## TiNbZn4 (F-43m)
hybrid DFT (HSE06) results
density of states within about 0.2 eV of the Fermi level: 0.706 states/eV per atom

## CsCuF5 (C2/m), on the lattice of CsAgF5
PET-MAD-S 1.6 (machine-learned potential) results
lowest optical phonon at the zone centre (negative if imaginary): 55.50 cm⁻¹

## Ta$_{5}$Mo$_{3}$ (Im-3m)
r2SCAN+rVV10 results
volume: 17.0 Å³ per atom

## BaIrNiAg (R3m)
DFT-PBEsol results
elastic constant C13: 40.97 GPa
elastic constant C33: 90.84 GPa
elastic constant C44: 13.59 GPa
Drude plasma energy (mean over directions): 2.534 eV
Drude plasma energy (in the basal plane): 2.781 eV
Drude plasma energy (along c): 1.945 eV

## famatinite (Cu$_{3}$SbS$_{4}$), -2% uniaxial strain parallel to [100]
SevenNet-l3i5 (machine-learned potential) results
remark: without LO-TO splitting
highest zone-center phonon: 307 cm⁻¹
experiment: Cu3SbS4 (I-42m): highest zone-centre phonon 344 cm⁻¹ (film, Raman)

## Ti$_{3}$NbAl$_{4}$ (Pm)
rSCAN results
density of states within about 0.4 eV of the Fermi level: 0.603 states/eV per atom

## delafossite PdCoO$_{2}$ (R-3m), +0.5% uniaxial strain parallel to [0001]
DFT-PBEsol results
lowest optical phonon at the zone centre (negative if imaginary): 160.3 cm⁻¹
resistivity from phonons at 300 K (in the basal plane): 3.003 μΩ cm
resistivity from phonons at 300 K (along c): 371.9 μΩ cm
electron-phonon coupling constant λ: 0.053
electrons' mean free path at 300 K: 47.88 nm
experiment: unstrained PdCoO2 (R-3m): resistivity 1070 μΩ cm (single crystal, along c, 300 K); unstrained PdCoO2 (delafossite, R-3m): resistivity 2.6 μΩ cm (in the basal plane, 300 K, transport)

## Ba$_{3}$As$_{2}$P$_{4}$N$_{8}$O$_{6}$ (P-1), +1.2% uniaxial strain parallel to [001]
DFT (r2SCAN) results
energy relative to the unstrained cell: 0.982 meV/atom
uniaxial stress, positive in tension: 1.892 GPa